First-principles data

Hf<sub>2</sub>CSi in Pmmn by vdW-DF (remark: doubtful: it includes the strain energy of another functional's geometry) -> energy of formation -0.68 eV per atom
LuS in P63/mmc by PBE+D3 -> energy of formation -1.94 eV per atom [lab value: LuS (Fm-3m): formation enthalpy -416.6 kJ/mol (powder, 298 K, Knudsen effusion mass spectrometry with Gibbs-Duhem integration)]
Mo<sub>4</sub>Se<sub>3</sub>Te<sub>5</sub> in Pm by LDA (remark: doubtful: it includes the strain energy of another functional's geometry) -> energy of formation -0.32 eV per atom
LiC12 in P6/mmm by vdW-DF-cx -> energy of formation 0.08 eV per atom
β-Si<sub>3</sub>N<sub>4</sub> in P6<sub>3</sub>/m by PET-MAD-S 1.6 (machine-learned potential) -> energy of formation -1.30 eV per atom [lab value: formation enthalpy -828 kJ/mol (powder, 298.15 K, fluorine combustion calorimetry)]
Pd<sub>3</sub>Pt<sub>2</sub>Ge<sub>2</sub>Si<sub>3</sub> in P3m1 by LDA (remark: doubtful: it includes the strain energy of another functional's geometry) -> energy of formation -0.23 eV per atom
intermetallic Ru<sub>2</sub>AuGa in P4/mmm by LAK -> energy of formation 0.11 eV per atom
Ba2NiSi2O7 in P21212 by PBE+U -> energy of formation -3.05 eV per atom